Simulation summary

Co₄La₂Ba₂O₁₁ (Cmmm) was studied in r²SCAN+U, where its maximum local moment m_max equals 2.60 μ_B, its μ_0M_s equals 0.00 T, its Fermi-level spin polarization magnitude equals 0.0 % and its energy gain of the FM state over the most stable alternative spin configuration equals -59 meV per magnetic atom.
Within PBEsol+DMFT at 600 K, Mn₇Sr₇O₁₉ (P2/m) (double counting: following, kelvin: 600) is found to have a magnetic-ion contribution to the states at the poorer edge of that gap of 38 %.
AlSrLiSb₂ (P3m1) was studied in DFT-HSE06, where its calculated direct band gap equals 0.44 eV.
GaEuNaF₆ (P3) was studied in r²SCAN+rVV10, where its volume per atom equals 12.1 Å^3/atom.
Within r²SCANh, Cd4SiSe6 (Cc) is found to have a net magnetic moment μ of 0.00 μ_B/atom.
MgCl₂·2H₂O (C2/m) was studied in r²SCAN+D3, where its theoretical density equals 1.99 g/cm3 and its energy relative to the most stable decomposition products equals -5 meV atom⁻¹.
Within DFT-r2SCAN, Rb2TcOF4 (Cmc21) is found to have a maximum local moment m_max of 1.36 μ_B, a μ_0M_s of 0.00 T and an energy gain of the FM state over the most stable alternative spin configuration of -16 meV per magnetic atom.
BaPtGe (P213) was studied in DFT-PBE, where its net magnetic moment μ equals 0.00 μ_B/atom.
Ta₇Hf₆B₁₆ (Imm2) was studied in DFT-r2SCAN, where its net magnetic moment μ equals 0.00 μ_B/atom.
quadruple perovskite V₄Cu₃LaO₁₂ was studied in DFT-r2SCAN, where its net magnetic moment μ equals 0.10 μ_B/atom.
Measurements on WV2O6 (P42/mnm) find a density of 6560 kg/m³. Within r²SCAN+rVV10, WV₂O₆ (P-31m) is found to have a theoretical density of 7.00 g/cm3, an atomization energy per atom of 6.50 eV/atom and a Fermi-level density of states of 0.281 per eV per atom.
Within r²SCAN+rVV10, ordered TaO₂I₀.₅Cl₀.₅ (C2/m) is found to have a volume per atom of 17.9 Å^3/atom.
Within DFT-r2SCAN, FeLiS₂ (I-42d) is found to have a net magnetic moment μ of 0.00 μ_B/atom.
LuOHF₂ (Pnma) was studied in DFT-PBE, where its net magnetic moment μ equals 0.00 μ_B/atom.
Within DFT-r2SCAN, FeReN2 (P-6m2) (species: O2) is found to have an energy liberated on incorporation of O₂ of 5.32 eV per molecule and a first-step O₂ uptake by mass of 7.9 %.
In experiments on FeMg2H6 (Fm-3m), the bulk modulus is 75.4 GPa (powder, high-pressure synchrotron X-ray diffraction). FeMg₂H₆ (Fm-3m) was studied in DFT-PBE, where its bulk modulus B equals 79 GPa.
K2AgCuF6 (P21/c) was studied in r²SCAN+rVV10, where its theoretical density equals 4.23 g/cm3, its energy relative to the most stable decomposition products equals -26 meV atom⁻¹ and its atomization energy per atom equals 3.72 eV/atom.
Within r²SCAN+D4, SbSeOF₇ (P1) is found to have an E_f of -2.08 eV/atom.
GdLiO₂ (R-3m) was studied in DFT-r2SCAN, where its theoretical density equals 6.41 g/cm3, its energy relative to the most stable decomposition products equals 127 meV atom⁻¹ and its atomization energy per atom equals 5.77 eV/atom.
Within r²SCAN+rVV10 with independent particles and G0W0's gap, where absorption reaches 1 per μm, NaGeCl₃ (R-3) (gap: G0W0, wavelength: 589, thickness: 500) is found to have a threshold energy hν for an absorption coefficient of 1 per micron of 6.02 eV.
Within DFT-PBE, GdScSi2 (Pmmn) is found to have a net magnetic moment μ of 0.00 μ_B/atom.
Tc2Al3 (P-3m1) was studied in DFT-r2SCAN, where its E_f equals -0.18 eV/atom.
Within DFT-r2SCAN, CaEu3S4 (Pm-3m) is found to have an E_f of -2.44 eV/atom.
Within DFT-r2SCAN, LiHCO₃·H₂O (P1) is found to have an E_f of -1.42 eV/atom.
Within DFT-PBE, Cs5GdS4 (P21212) is found to have a net magnetic moment μ of 0.70 μ_B/atom.
ZnSc₃N (Pm-3m) was studied in DFT-r2SCAN, where its calculated band gap Eg equals 0.00 eV.
RbI₃ (Pnma) was studied in DFT-HSE06, where its calculated direct band gap equals 2.69 eV.
Within r²SCAN+rVV10, TlKCl₂ (P4/mmm) is found to have a theoretical density of 4.89 g/cm3, an energy relative to the most stable decomposition products of 17 meV atom⁻¹ and an atomization energy per atom of 3.21 eV/atom.
Within r²SCAN+rVV10, K₂GeTeS₂ (C2/m) is found to have a net magnetic moment μ of 0.00 μ_B/atom.
Within r²SCAN+rVV10, KAsO₂ (Pbcm) is found to have a bulk modulus B of 30 GPa.
Within DFT-r2SCAN, NiB₄ (Pnnm) is found to have an E_f of 0.07 eV/atom.
Within DFT-r2SCAN, Cu₄Rb₃O₈ (P-1) is found to have a net magnetic moment μ of 0.07 μ_B/atom.